First-principles data

vanadium nitride [Fm-3m, no. 225] was studied in DFT-LDA, where its volume equals 8.3 Å3/atom. Experimentally, it has a volume of 8.79 Å³/atom (diffraction).

GaNO₄ [I-4, no. 82] was studied in SevenNet-l3i5+D3(BJ) (machine-learned potential), where its volume equals 11.1 Å3/atom.